Simulation summary

CsCl-type LiPb, neutral Li monovacancy, supercell of 32 atoms, under lead-rich conditions by PBE+D3(BJ) (remark: doubtful: it includes the strain energy of another functional's geometry) -> defect formation energy 0.4 eV
Ta5NbC6 in C2/m, (100) surface, 4.7 Å film by r²SCAN -> work function 4.1 eV
La-Sn compound La2Sn in #194, (10-10)-oriented surface, film thickness 14.7 Å by PET-MAD-S 1.6 (machine-learned potential) -> surface energy 1.0 J/m²
ordered FeSe0.5Te0.5 in #59 by DFT-LDA -> density of states within about 0.2 eV of the Fermi level 0.995 states/eV per atom, spin polarisation near the Fermi level -11.85 %, largest spin moment on one atom 1.367 μB
c-Si, (001)-oriented surface, film thickness: 20.4 Å, termination: H by DFT-LDA -> electron affinity 4.2 eV
Li-Cu-Pb compound LiCuPb in #194 by GGA-PBE -> lattice constant a 4.661 Å, lattice constant c 5.997 Å, density 8.174 g/cm³, mean distance to the nearest neighbour 2.793 Å, shortest distance between two atoms 2.691 Å
1T-HfS2 by PBE+D3(BJ) -> volume 22 Å³ per atom
GaAl2As3, (100) film, about 8 Å thick ({110} on the underlying cubic axes) by r²SCAN -> theoretical band gap 1.5 eV
ordered Sb2Se0.5S2.5 in #8, two-dimensional structure, layer count 3 by PBE0@PBE (remark: doubtful) -> ionization potential 5.4 eV
MgSnSSe in #160, (11-20)-oriented surface, film thickness 5.9 Å by HSEsol -> theoretical smallest direct gap 2.576 eV
ordered Ge0.75Si0.25O2 in #65, substitutional In impurity at the Ge site (site 2 of 2), sublattice concentration 1/6 by GGA-PBEsol -> theoretical widest gap near the Fermi level 1.936 eV, theoretical gap between filled and empty levels 0.000 eV
InGa7As8 in P1, neutral Ga vacancy (site 3 of 7), 32-atom cell by HSEsol (remark: doubtful: the moment doesn't fit the electron count, so bands are partly filled on this k-mesh) -> theoretical widest gap near the Fermi level 0.653 eV, theoretical gap between filled and empty levels 0.000 eV, net spin moment of the cell 0.500 μB, largest spin moment on one atom 0.080 μB
3R-MoSe2 in #160, two-dimensional structure, layer count 5 by PBE+D3(BJ) (remark: doubtful) -> electron affinity 4.0 eV
body-centered cubic Ni by DFT-LDA (remark: doubtful) -> volume 10 Å³ per atom [measured: Ni (Fm-3m): volume = 10.94 Å³/atom (293 K, diffraction)]
InGaAsSb in #160, (11-20)-oriented surface, film thickness 6.4 Å by GGA-PBE -> ionization potential 4.7 eV
stishovite (SiO2) in #136, substitutional Nb impurity at the Si site, sublattice concentration 1/8 by DFT-LDA -> net spin moment of the cell 1 μB, largest spin moment on one atom 0.736 μB